compound & symmetry & functional & volume [Å³/atom] & observed \\
\hline
BiF3 & Fm-3m & r²SCAN & 11.6 & volume = 12.09 Å³/atom (295 K, diffraction) \\